Sn3S2Se (P-3m1, no. 164) (-0.5% axial strain in the [11-20] direction) was studied in DFT (r2SCAN), where its mean atomic volume equals 25.2 Å^3/atom.

Within MACE-MPA-0 (machine-learned potential), Fe3Co2Ni (P4/mmm, no. 123) (-1% (100) biaxial strain) is found to have a mean atomic volume of 11.6 Å^3/atom.

In2SbBi (P4mm, no. 99) (+1.5% axial strain in the [100] direction) was studied in PBE+D3(BJ), where its mean atomic volume equals 28.5 Å^3/atom.

ordered Sc0.5Al0.5N (P3m1, no. 156) (at 6 GPa) was studied in DFT (PBE), where its mean atomic volume equals 12.1 Å^3/atom.

InB3N4 (Imm2) was studied in rVV10, where its mean atomic volume equals 11.7 Å^3/atom.

ordered Ta0.8Nb0.2C (I4/mmm, no. 139) (at 8 GPa) was studied in optB88-vdW, where its mean atomic volume equals 11.0 Å^3/atom.

Within MACE-MPA-0 (machine-learned potential), In2BP2As (Imm2) is found to have a mean atomic volume of 22.0 Å^3/atom.

When unstrained YNbO4 (C2/c) is measured, the volume is 12.22 Å³/atom (diffraction). yttrium niobate (P2/c, no. 13) (+1.5% (010) biaxial strain) was studied in DFT (PBE), where its mean atomic volume equals 12.7 Å^3/atom.

In experiments on GeO2 (P42/mnm), the volume is 9.21 Å³/atom (diffraction). germanium dioxide (I41/amd, no. 141) was studied in DFT-LDA, where its mean atomic volume equals 10.2 Å^3/atom.

CoIr2NiSi4 (Pm) (-1% biaxial strain in the (001) plane) was studied in DFT (PBE), where its mean atomic volume equals 13.3 Å^3/atom.

Within DFT (r2SCAN), NbSi2C2Sn (Imm2, no. 44) (at 3 GPa) is found to have a mean atomic volume of 14.5 Å^3/atom.

Measurements on unstrained Pt5Se4 (P21/c) find a volume of 18.35 Å³/atom (diffraction). luberoite (Pt5Se4) (-1.5% (001) biaxial strain) was studied in GFN1-xTB (tight binding), where its mean atomic volume equals 19.3 Å^3/atom.

NaBiS2 (R-3m) was studied in MACE-MPA-0 (machine-learned potential), where its mean atomic volume equals 24.5 Å^3/atom.

As measured, CdTe (F-43m) has a volume of 34.01 Å³/atom (diffraction). Within DFT-LDA, wurtzite cadmium telluride (P63mc, no. 186) (wurtzite starting geometry) is found to have a mean atomic volume of 33.1 Å^3/atom.

In the lab, CaF2 (Fm-3m) shows a volume of 13.58 Å³/atom (diffraction). Within r2SCAN+rVV10, calcium fluoride (Fm-3m, no. 225) is found to have a mean atomic volume of 13.2 Å^3/atom.

Sn3SiO8 (P2/m) was studied in DFT (PBE), where its mean atomic volume equals 11.4 Å^3/atom.